formula, symmetry, case, functional, mean atomic volume [A^3/atom], experimental value
AlCuSe2, P42/m, +2.25% (001) biaxial strain, r2SCAN, 27.5, unstrained AlCuSe2 (I-42d): volume = 21.54 Å³/atom (diffraction)
SrBaCsFrF6, F-43m, -, PET-MAD-S 1.6 (machine-learned potential), 23.9, -